Within DFT-HSE06, Rh2CuSn [I4/mmm] is found to have a volume of 14 Å^3/atom. As measured, Rh2CuSn (Fm-3m) has a volume of 14.51 Å³/atom (diffraction).
orthorhombic palladium monosilicide (-2.4% uniaxial strain along [001]) was studied in DFT-PBEsol, where its volume equals 14 Å^3/atom. In experiments on unstrained PdSi (Pnma), the volume is 14.65 Å³/atom (diffraction).
Within PET-OMat-S+D3(BJ) (machine-learned potential), Mg2CdHg4S7 [R3m] is found to have a volume of 25 Å^3/atom.
Mg2LaCu2 [I4/mmm] was studied in HSE03, where its volume equals 22 Å^3/atom.
Within SCAN+rVV10, La3AlO [P4/mmm] is found to have a volume of 25 Å^3/atom.
Within DFT-r2SCAN, Cu2TiF6 [P-31m] is found to have a volume of 12 Å^3/atom.
Within DFT-PBEsol, Tl3AsSe3 (thallium arsenic selenide) [R3m] is found to have a volume of 28 Å^3/atom. As measured, Tl3AsSe3 (R3m) has a volume of 28.50 Å³/atom (diffraction).
InGa3As3Sb [P3m1] was studied in MS1, where its volume equals 26 Å^3/atom.